Compound; Symmetry; System; Functional; Remark; Result; observed
B11 TiAg; P4/nmm; -; DFT-PBE; -; "a-axis length 2.920 Å; unit cell dimension c 8.208 Å"; a = 4.11 Å (tP4)
TmAu2; I4/mmm; -; revPBE; -; "a-axis length 3.731 Å; unit cell dimension c 9.049 Å"; a = 3.648, c = 8.9 Å (MoSi2 type)
Ag2MoO4; Fd-3m; -; PBE+U; -; electronic dielectric constant 5.07; -
BaSrTi2O6; Fm-3m; -; DFT (LDA); -; formation energy per atom -3.5 eV per atom; -
type-a potassium copper trifluoride; -; -; revPBE; -; formation energy per atom -2.0 eV per atom; -
ZrSeS; P3m1; -; BEEF-vdW; -; V/N 26 Å³ per atom; -
cobalt monoboride (CoB); Pnma; -; PBE0; -; local spin moment on Co 0.00 Bohr magnetons; -
Ni2HfGa; Fm-3m; -; revTPSS; -; a-axis length 5.993 Å; a = 6.045 Å (diffraction)
rutile cobalt fluoride; -; -; revTPSS; -; V/N 12 Å³ per atom; volume 11.68 Å³/atom (diffraction)
Na2Ti2Sb2O; I4/mmm; -; r²SCAN+D3; -; V/N 20 Å³ per atom; volume 20.40 Å³/atom (diffraction)
SrHfO3; Pnma; -; AM05; -; V/N 14 Å³ per atom; -
CdCl2-type cobalt(II) chloride; -; on the r2SCAN+U+rVV10 structure; PBEsol with its own U and V; -; local spin moment on Co 2.68 Bohr magnetons; ordered moment 3.1 μB (rhombohedral, for Co, neutron diffraction)
KTO (KTaO3); Pm-3m; -; HSE06, corrected for spin-orbit coupling; -; calculated band-gap energy 3.5 eV; band gap 3.57 eV (cubic perovskite, electroreflectance)
C15 LaRh2; Fd-3m; -; revPBE; -; formation energy per atom -0.7 eV per atom; -
orthorhombic germanium(IV) sulfide; -; -; vdW-DF-cx; -; V/N 25 Å³ per atom; volume 24.82 Å³/atom (diffraction)
siderite (ferrous carbonate); -; -; revPBE+D3; D3 may have made this false; "single-crystal elastic constant C33 131 GPa; single-crystal elastic constant C44 39.1 GPa; single-crystal elastic constant C66 59.2 GPa"; C33 125 GPa (by Brillouin spectroscopy), C44 41 GPa (by Brillouin spectroscopy), C66 59 GPa (give or take 3, by Brillouin spectroscopy)